Calculated properties

Formula & Symmetry & Case & Functional & Remark & Result & observed \\
\hline
RuIr2Cu & P4/mmm & - & LDA & - & mean density of states in a window of roughly ±0.2 eV centred on E$_{F}$ 0.746 states/eV per atom; mean Fermi speed 5.134 10⁵ m/s & - \\
Ba2IrZnO6 & Fm-3m & +1% biaxial strain in the (001) plane & PBEsol & not the ground state; doubtful: two programs disagree under PBEsol & mean density of states in a window of roughly ±0.2 eV centred on E$_{F}$ 0.372 states/eV per atom; DOS spin polarization near E$_{F}$ 35.19 % & - \\
hexagonal Au$_{5}$Mn & P$\bar{6}$2m, no. 189 & - & HSE06 & - & mean density of states in a window of roughly ±0.2 eV centred on E$_{F}$ 0.263 states/eV per atom; DOS spin polarization near E$_{F}$ -12.07 %; Hill-averaged shear modulus G$_{H}$ 29.94 GPa; E$_{Hill}$ 83.58 GPa; stiffness matrix element C11 183.8 GPa; stiffness matrix element C12 122.9 GPa & - \\
cubic PbPd$_{2}$Mn & Fm$\bar{3}$m, no. 225 & same cell size and shape as MnPd$_{2}$Sn & optB86b-vdW & - & mean density of states in a window of roughly ±0.2 eV centred on E$_{F}$ 0.492 states/eV per atom; mean Fermi speed 6.012 10⁵ m/s; DOS spin polarization near E$_{F}$ -18.11 %; max. atomic spin moment m$_{s}$ 3.820 μB & - \\
tetragonal Ag$_{2}$PdY$_{3}$ & P4/mmm, no. 123 & - & r²SCAN & - & mean density of states in a window of roughly ±0.2 eV centred on E$_{F}$ 0.673 states/eV per atom & - \\
cubic AuTi$_{3}$N & Pm$\bar{3}$m, no. 221 & +2% equibiaxial strain in (001) & MS1 & - & mean density of states in a window of roughly ±0.2 eV centred on E$_{F}$ 0.558 states/eV per atom; DOS spin polarization near E$_{F}$ 41.06 %; max. atomic spin moment m$_{s}$ 0.396 μB; strain-induced change in total energy 5.767 meV atom⁻¹; mean in-plane stress (negative in compression) 5.169 GPa & - \\
trigonal CuTiB & P$\bar{3}$m1, no. 164 & same cell size and shape as TiAuB & HISS & - & mean density of states in a window of roughly ±0.2 eV centred on E$_{F}$ 0.441 states/eV per atom & - \\
orthorhombic ordered RuCuZn$_{1.5}$Cd$_{0.5}$ & Fmmm, no. 69 & ε$_{biax}$ = +2% in the (001) plane, all other strains zero & r2SCAN+SOC & - & mean density of states in a window of roughly ±0.2 eV centred on E$_{F}$ 0.409 states/eV per atom; strain-induced change in total energy 12.04 meV atom⁻¹; mean in-plane stress (negative in compression) 6.573 GPa & - \\
hexagonal gallium(II) selenide & P6$_{3}$/mmc, no. 194 & starting prototype: NiAs & PBEsol+D3(BJ) & - & mean density of states in a window of roughly ±0.2 eV centred on E$_{F}$ 0.292 states/eV per atom; mean Fermi speed 8.019 10⁵ m/s & - \\
RhAg4 & I4/m & -2.4% uniaxial strain along [001] & r2SCAN+rVV10 & - & mean density of states in a window of roughly ±0.2 eV centred on E$_{F}$ 0.422 states/eV per atom & - \\
trigonal AlAg$_{2}$La$_{3}$ & P$\bar{3}$m1, no. 164 & - & LDA & - & mean density of states in a window of roughly ±0.2 eV centred on E$_{F}$ 1.068 states/eV per atom & - \\
gamma-Rh$_{2}$SrAs$_{2}$ & - & - & vdW-DF3-opt1 & - & mean density of states in a window of roughly ±0.2 eV centred on E$_{F}$ 0.667 states/eV per atom & - \\
fcc iridium & - & +0.8% equibiaxial strain in (111) & LDA & - & mean density of states in a window of roughly ±0.2 eV centred on E$_{F}$ 0.956 states/eV per atom; mean Fermi speed 7.636 10⁵ m/s; free-carrier plasma energy averaged over all directions 10.53 eV; ħω_p,ab 10.53 eV; c-axis unscreened plasma energy 10.54 eV; direction-averaged resistivity scaling figure of merit (ρ$_{0λ}$) 3.726 10⁻¹⁶ Ω m² & Ir (Fm-3m): product of resistivity and mean free path 3.8 10⁻¹⁶ Ω m² (film, 295 K, by Fuchs' model, Fuchs-Sondheimer fit of resistivity against thickness) \\
rhombohedral NiRu$_{3}$Ti$_{2}$ & R$\bar{3}$m, no. 166 & - & vdW-DF3-opt1 & - & mean density of states in a window of roughly ±0.2 eV centred on E$_{F}$ 1.216 states/eV per atom & - \\
cubic ZnAuZrMg & F$\bar{4}$3m, no. 216 & - & LDA & - & mean density of states in a window of roughly ±0.2 eV centred on E$_{F}$ 0.403 states/eV per atom; mean Fermi speed 5.715 10⁵ m/s & - \\
tetragonal Mo$_{5}$W$_{2}$Nb & I4/mmm, no. 139 & - & r2SCAN+SOC & - & mean density of states in a window of roughly ±0.2 eV centred on E$_{F}$ 0.492 states/eV per atom & - \\
cubic ZrYF$_{6}$ & Fm$\bar{3}$m, no. 225 & - & PBEsol & - & mean density of states in a window of roughly ±0.2 eV centred on E$_{F}$ 0.849 states/eV per atom & - \\
trigonal Sn$_{3}$SSe$_{2}$Te$_{3}$ & P3m1, no. 156 & - & rev-vdW-DF2 & - & mean density of states in a window of roughly ±0.2 eV centred on E$_{F}$ 0.518 states/eV per atom & - \\
tetragonal PtTiSc$_{2}$N & P4/mmm, no. 123 & - & r²SCAN & - & mean density of states in a window of roughly ±0.2 eV centred on E$_{F}$ 0.769 states/eV per atom & - \\
trigonal Sn$_{2}$TiVC$_{4}$ & P3m1, no. 156 & - & optB86b-vdW & - & mean density of states in a window of roughly ±0.2 eV centred on E$_{F}$ 0.375 states/eV per atom & - \\
hexagonal SnInSb & P6$_{3}$mc, no. 186 & - & HSE06 & doubtful & mean density of states in a window of roughly ±0.2 eV centred on E$_{F}$ 0.348 states/eV per atom & - \\
tetragonal ordered W$_{2.5}$Mo$_{0.5}$Si & P$\bar{4}$m2, no. 115 & - & r²SCAN & - & mean density of states in a window of roughly ±0.2 eV centred on E$_{F}$ 0.421 states/eV per atom & - \\
tetragonal SnPt$_{6}$Mg & P4/mmm, no. 123 & same cell size and shape as MgPt$_{6}$Al & MS2 & - & mean density of states in a window of roughly ±0.2 eV centred on E$_{F}$ 0.613 states/eV per atom & - \\
Fe7Al2 & P-3m1 & +3.6% biaxial strain in the (0001) plane & r2SCAN+rVV10 & - & mean density of states in a window of roughly ±0.2 eV centred on E$_{F}$ 0.498 states/eV per atom; DOS spin polarization near E$_{F}$ -38.80 %; max. atomic spin moment m$_{s}$ 2.701 μB & - \\
BaCaIrAgN & Imma & -1% biaxial strain in the (001) plane & BEEF-vdW & - & mean density of states in a window of roughly ±0.2 eV centred on E$_{F}$ 0.446 states/eV per atom; strain-induced change in total energy 2.668 meV atom⁻¹; mean in-plane stress (negative in compression) -1.855 GPa & - \\
MnPt2 & Immm & - & HSE06 & not the ground state & mean density of states in a window of roughly ±0.2 eV centred on E$_{F}$ 0.480 states/eV per atom; DOS spin polarization near E$_{F}$ -10.73 %; max. atomic spin moment m$_{s}$ 4.380 μB & - \\
rhombohedral Cu$_{5}$Ge & R32, no. 155 & - & HSE06 & - & mean density of states in a window of roughly ±0.2 eV centred on E$_{F}$ 0.226 states/eV per atom & - \\
Ta2CoAl3 & R-3m & -0.5% uniaxial strain along [11-20] & PBEsol & - & mean density of states in a window of roughly ±0.2 eV centred on E$_{F}$ 0.782 states/eV per atom; strain-induced change in total energy 0.315 meV atom⁻¹; stress along the uniaxial loading direction (positive for tension) -1.443 GPa & - \\
BAl3Sb4 & R3m & - & SCAN & - & mean density of states in a window of roughly ±0.2 eV centred on E$_{F}$ 0.032 states/eV per atom & - \\
orthorhombic PtLaC$_{2}$ & Amm2, no. 38 & - & r²SCAN & - & mean density of states in a window of roughly ±0.2 eV centred on E$_{F}$ 0.358 states/eV per atom; mean Fermi speed 3.661 10⁵ m/s; free-carrier plasma energy averaged over all directions 3.050 eV; direction-averaged resistivity scaling figure of merit (ρ$_{0λ}$) 21.55 10⁻¹⁶ Ω m² & - \\
cubic Laves phase Ir$_{2}$Nd & - & - & PBEsol & - & mean density of states in a window of roughly ±0.2 eV centred on E$_{F}$ 2.261 states/eV per atom; DOS spin polarization near E$_{F}$ 81.88 %; max. atomic spin moment m$_{s}$ 3.147 μB & - \\
trigonal Pt$_{2}$TaS$_{3}$Se$_{3}$ & P3m1, no. 156 & uniaxial strain ε = -1.6% along [1$\bar{1}$00] & rVV10 & - & mean density of states in a window of roughly ±0.2 eV centred on E$_{F}$ 0.272 states/eV per atom; strain-induced change in total energy 1.910 meV atom⁻¹; stress along the uniaxial loading direction (positive for tension) -1.831 GPa & - \\